Co$_2$Ir (space group No. 71), (010) biaxial strain, ε = +3% / DFT-PBE / largest Co–ligand distance in the first coordination shell 2.705 Å / out-of-plane strain ε$_⊥$ for the (010) orientation -2.956 %
Co4Cu (space group Cm), -2% uniaxial strain along [100] / SevenNet-0 (machine-learned potential) / energy relative to the unstrained structure 2.345 meV atom⁻¹ / applied uniaxial stress (σ > 0 for tension) -3.446 GPa
Cd2PI (space group R3m), -1% biaxial strain in the (0001) plane / PBE+D3(BJ) / frequency of the lowest Γ-point optical mode (negative values denote imaginary frequencies) 32.62 cm⁻¹
MgNaBO$_3$ (space group No. 15), +0.5% uniaxial strain parallel to [100] / DFT-PBE / static ε$_r$ 8.9
SnTiSr$_2$O$_6$ (space group No. 127) / DFT-PBE / volume 13.0 Å³ per atom
rhombohedral perovskite potassium niobate, at 2 gigapascals / PBE0@PBE / calculated bandgap energy 4.62 eV
Cu2InScO4 (space group P-3m1) / GW (G₀W₀@PBE) / calculated bandgap energy 1.79 eV
BVO4 (space group I-4), at 6 GPa / DFT-r2SCAN / volume change -21.09 %
BaSrRu2O6 (space group Amm2), +0.8% uniaxial strain along [100] / SevenNet-l3i5 (machine-learned potential) / volume 13.2 Å³ per atom
ordered Ge$_{0.5}$Sn$_{0.5}$O$_2$ (space group No. 14) / rigid-ion Morse (force field) / volume 10.6 Å³ per atom
MoW$_2$TaTe$_8$ (space group No. 25) / DFT (LDA) / DOS within ~0.4 eV of E$_F$ 0.409 states/eV per atom
rock-salt BaO (space group Fm-3m) / PBE+SOC / longitudinal wave speed c$_L$ in a polycrystal 4.601 km s⁻¹ / shear sound speed (polycrystalline) 2.604 km s⁻¹ / Debye temperature derived from elastic moduli 308.4 K [measured: longitudinal speed of sound 4.523 km/s (rock salt, 298 K, adiabatic, Hill average of single-crystal constants, ultrasonic pulse), transverse speed of sound 2.476 km/s (rock salt, 296 K, adiabatic, Hill average of single-crystal constants, ultrasonic pulse), Debye temperature 296.4 K (rock salt, 280 K, from elastic constants, Hill average of single-crystal constants)]
Mn$_3$Ba$_2$As$_2$O$_2$ (space group No. 119) / DFT-PBE / calculated bandgap energy 0.00 eV
BiCu$_2$Ag (space group No. 216) / DFT-r2SCAN / DOS within ~0.2 eV of E$_F$ 0.331 states/eV per atom / mean carrier speed at the Fermi energy 7.581 10⁵ m/s
InPdLaO$_4$ (space group No. 107) / DFT-PBE (remark: doubtful) / DOS within ~0.2 eV of E$_F$ 0.107 states/eV per atom
Ni$_2$Pt$_2$GeSi$_3$ (space group No. 99) / PET-OMat-S (machine-learned potential) / frequency of the lowest Γ-point optical mode (negative values denote imaginary frequencies) 68.59 cm⁻¹
InI (space group F-43m) / DFT-PBE / ΔH$_f$ -0.48 eV per atom [measured: InI (Cmcm): formation enthalpy -116.3 kJ/mol, or -0.6027 eV/atom (298 K)]
lead sulfide (PbS) (space group No. 63) / r2SCAN+rVV10 (remark: doubtful: it includes the strain energy of another functional's geometry) / ΔH$_f$ -0.72 eV per atom [measured: PbS (galena, Fm-3m): formation enthalpy -24 kcal/mol (298 K)]
NbN (space group Fm-3m) / RPBE / volume 11.0 Å³ per atom [measured: volume 10.57 Å³/atom (diffraction)]
InScO3 (space group R3m) / DFT-PBE / volume 14.7 Å³ per atom
PtRhW$_6$ (space group No. 123), (001) biaxial strain, ε = +1% / DFT-PBEsol / DOS within ~0.2 eV of E$_F$ 0.894 states/eV per atom / energy relative to the unstrained structure 2.548 meV atom⁻¹ / avg. in-plane stress (+ = tension) 2.771 GPa
ordered PtS$_{0.5}$Se$_{1.5}$, ultrathin sheet, ε$_{biax}$ = -2% in plane / DFT-PBEsol / calculated bandgap energy 1.37 eV
B1 gallium nitride / DFT (LDA) (remark: without LO-TO splitting) / highest-frequency Γ mode without LO–TO splitting 261 cm⁻¹ [measured: GaN (F-43m): highest zone-centre phonon 552 cm⁻¹]
MoNb$_2$ZrN$_4$ (space group No. 156) / DFT (LDA) (remark: doubtful: it includes the strain energy of another functional's geometry) / ΔH$_f$ -1.33 eV per atom
PtAu (space group No. 123) / DFT-PBEsol / B$_0$ 227 GPa
NbTaY$_2$O$_8$ (space group No. 115), (100) biaxial strain, ε = -1% / HSE06@PBE / calculated direct band gap 4.319 eV
Sc3GaN4 (space group C2/m) / DFT-r2SCAN / hole conductivity effective mass (directional harmonic mean) 0.489 m_e
titanium orthosilicate (TiSiO$_4$) (space group No. 3) / rigid-ion Morse (force field) / frequency of the lowest Γ-point optical mode (negative values denote imaginary frequencies) -63.75 cm⁻¹
In$_3$AlSc$_2$N$_6$ (space group No. 12), +3.38% shear deformation between [100] and [010] / DFT-r2SCAN / hole conductivity effective mass (directional harmonic mean) 0.513 m_e / energy relative to the unstrained structure 5.723 meV atom⁻¹ / σ$_{shear}$ 4.688 GPa
copper aluminum ditelluride (CuAlTe$_2$), ultrathin sheet, +1.5% in-plane uniaxial strain perpendicular to the shortest lattice vector / HSEsol / calculated bandgap energy 1.84 eV
CuBiSrSe$_3$ (space group No. 63) / PBE+D3(BJ) / conduction-band effective mass 0.25 m_e
Al$_4$Ni$_3$ (space group No. 12), +1% axial strain along [010] at fixed cross-section / MEAM (force field) (remark: doubtful: it relaxed to a cell whose proportions differ from the given one's by over 8%) / energy relative to the unstrained structure 0.716 meV atom⁻¹ / applied uniaxial stress (σ > 0 for tension) 1.641 GPa